Calculated properties

With r2SCAN with spin–orbit coupling, we obtain for CaGe (Cmcm, orthorhombic) (structure optimized with r2SCAN, axes chosen so that b > a > c) a product of bulk resistivity and electron mean free path for current along a, with constant mean free path of 31.9 ×10⁻¹⁶ Ω m², a ρ₀λ product along b (constant mean free path approximation) of 54.2 ×10⁻¹⁶ Ω m², a ρ₀λ product along c (constant mean free path approximation) of 20.1 ×10⁻¹⁶ Ω m² and a ρλ (constant λ, from direction-averaged σ) of 30.1 ×10⁻¹⁶ Ω m².

With r2SCAN-D4//ωB97X-D3(BJ), we obtain for the gas-phase ion-pair formation e⁻ + RuCpEt(CO) → RuCpEt⁻ + CO⁺ + e⁻ (remark: not checked against measurements) an E_th (thermochemical, 0 K) of 15.91 eV.

Calculations on the Si vacancy on Si/Ti-terminated FeB-type TiSi(101) (ideal cut, lowest-energy termination) with DFT (PBEsol) (remark: the same calculation in r2SCAN missed its lab check on pure metals' adatoms) yield a migration barrier parallel to [010] of 1.49 eV, a Q_∥ (E_f + E_m) for diffusion parallel to [010], stoichiometric crystal at 300 °C of 2.01 eV, a barrier height for migration crosswise to [010] of 1.80 eV and an E_a of diffusion ⊥ [010], formation energy included, stoichiometric crystal at 300 °C of 2.32 eV.

Calculations on molybdenum on the aluminum site in AlN (energetically preferred configuration in each charge state) with HSE06 hybrid DFT (remark: the spin is unsure; not checked against measurements) yield a formation energy change ΔE_form of the defect in charge state 0 for a -1.5% hydrostatic change in cell volume of 108 meV, a formation energy change ΔE_form of the defect in charge state 0 for a +1.5% hydrostatic change in cell volume of -105 meV, a formation energy at -2% (001) biaxial strain relative to the unstrained crystal, q = 0 of 396 meV, a formation energy at +2% (001) biaxial strain relative to the unstrained crystal, q = 0 of -367 meV, a change in defect formation energy at -1% strain under uniaxial stress along [100] for charge state 0, most favorable orientation of 50 meV and a change in defect formation energy at +1% strain under uniaxial stress along [100] for charge state 0, most favorable orientation of -83 meV.

Calculations on the reaction 1/2 F2(g) → F(surface) on initially bare NiSi(010), in the setting Pnma, whose b is the shortest axis, after adsorbing 7.1 F per nm² (1.13 nm² cell) with rev-vdW-DF2//r2SCAN+rVV10 (remark: not checked against measurements; a rebuilt layer, which a real surface needn't reach; the starting surface has a lower form) yield a mean energy change of the reaction on going from zero to this coverage of -4.17 eV and an interval-averaged reaction energy (coverage from 3.5/nm² to the current coverage) of -3.98 eV.

Calculations on the removal of one surface atom as SiF2(g) on Si(100)-(2×1):H (one H on each dimer atom) with 1.7 H per nm² replaced by F (surface unit cell of 1.18 nm²) with HSE06//r2SCAN+rVV10 (remark: not checked against measurements; an upper bound) yield a removal energy at the easiest site found, with any ligands taken from the surface of 5.38 eV.

With a mean-field microkinetic model on rev-vdW-DF2 (worse than guessing on published processes), we obtain for thermal atomic layer deposition of Ni₂Si on the Ni-terminated (100) surface of δ-Ni₂Si (lattice parameters b < a < c) by sequential exposure to NiCl₂ and SiH₂Cl₂ (doses: 10 Pa for 2 s then 100 Pa for 10 s, with 5 s purges) (remark: this model missed its lab check; growth from the precursor alone may be false; some by-products' volatility is assumed; saturation is unsure, as dense layers rebuild the surface; by-products leave only because the model's crowding weakens their binding; unlimited, CVD-like growth from an endless supply of gas, off the film's composition; the amount may depend on the film's assumed reach) a net GPC (Ni, 400 °C) of 61 atoms/nm² and a net GPC (Si, 400 °C) of 120 atoms/nm².

Calculations on thermal ALD of Rh on Rh(111) from RhCl3, then (CH3)3CNH2 (doses: 10 Pa for 2 s then 100 Pa for 10 s, with 5 s purges) with a mean-field microkinetic model on r2SCAN+rVV10//rev-vdW-DF2 (worse than guessing on published processes) (remark: this model missed its lab check; the slab's lower magnetic state isn't used; no growth of Rh; that may be false, as this functional puts deposition too far uphill) yield a net GPC (Rh, 100 °C) of 0.00 atoms/nm² and a net GPC (Rh, 200 °C) of 0.00 atoms/nm².

Calculations on the precursor complex of the gas-phase CH₃CH₂OH + Si(O)(OSiH₃)₂ reaction yielding Si(OH)(OSiH₃)₂(OCH₂CH₃) (singlet; second reactant: a molecular model of a silanone, which is an Si=O; surface modeled: silica) with ωB97M-V//ωB97X-D3(BJ) (remark: not checked against measurements) yield an enthalpy relative to the separated reactants at 298 K of -116.0 kJ mol⁻¹.

With r2SCAN meta-GGA, we obtain for η-AuSn4 (Ccce) (axes c < a < b) an a of 6.544 Å, a b-axis length of 11.950 Å and a c lattice constant of 6.523 Å. Measurements on it find a = 6.516 Å (298 K, Bond X-ray diffractometry, on the paper's own axes).

With ωB97M-V//ωB97X-D3(BJ), we obtain for the gas-phase dissociation GaCl2(OSiMe3) → GaCl2 + OSiMe3 (remark: not checked against measurements) a BDE at 0 K of 4.40 eV.

With r2SCAN+rVV10//rev-vdW-DF2, we obtain for SiF/Mo(110) (1.12 nm² surface supercell) (remark: at best metastable in rev-vdW-DF2) an average formation energy ΔE_form per adsorbed species at 14.3 adsorbates/nm², with gaseous HF, SiH₄ and H₂ as references of -2.14 eV.

Calculations on the reaction B-C + H2 → B-H + H-C of one molecule with one B-C bond in amorphous SiBCN network in which 8% of the atoms are hydrogen (simulation cell Si₂₈B₂₄N₅₄C₈H₁₀) (at one 1.61 Å bond taken as typical, where the attacked boron bonds to 2 N and 1 C and the departing carbon to 1 B and 3 Si, making angles of 102°, 110° and 132° with the bond) with r2SCAN+rVV10 (remark: this method missed its lab check on reaction energies; the glass is a bond-switching model; this glass's gap and easiest reactions may be those of defects) yield a ΔE_r with respect to the isolated gas molecule and the empty glass host (exothermic if < 0) of 0.22 eV.

With r2SCAN meta-GGA, we obtain for a Ga atom (bonded to 4 O; 3.29 Å from the defect) at interstitial H (charge -1; as H on metal; nearest metals Ga at 1.6 Å, Zn at 2.4 Å, Ga at 3.3 Å, Zn at 3.4 Å and Zn at 3.5 Å) in low-density amorphous structure of InGaZnO₄ at 4.75 grams per cubic centimetre (remark: such values missed their lab check; a learned potential made the glass; usually not the lowest form at this charge) a quadrupole interaction constant C_Q of the ⁷¹Ga nucleus of -18.3 MHz and an electric field gradient asymmetry parameter of 0.63.

With HSE06-D3(BJ)//r2SCAN+rVV10, we obtain for the reaction O-[C3H9Si]* + MoO2Cl2 → O-MoO2Cl* + [C3H9Si]Cl at a full inhibitor layer of (dimethylamino)trimethylsilane (bound by SiMe3(NMe2) + H* → SiC3H9* + C2H7N; 3.0 per nm²) on hydroxylated monoclinic ZrO2(-111), with 4.5 bridging OH per nm² (1.33 nm² cell) (remark: not checked against measurements; the top may be a constrained point on the way into the layer) a transition-state energy relative to the separated reactants of 0.44 eV.

With PBEsol ΔSCF on r2SCAN+rVV10 geometries, we obtain for an I atom (in HfI3; bonded to Hf; one of 3 alike) of reacted HfI4 (split into HfI3 (on O) and I (on Si)) on amorphous SiO₂ with a surface Si-CH₃ density of 4.1 nm⁻² (adsorbate coverage of 0.69 per nm²) (remark: not checked against measurements; one small patch, and a learned potential made the glass; other products may be lower) an I 3d5/2 BE shift (reference: I attached to Hf in HfI₄ vapor) of -1.26 eV.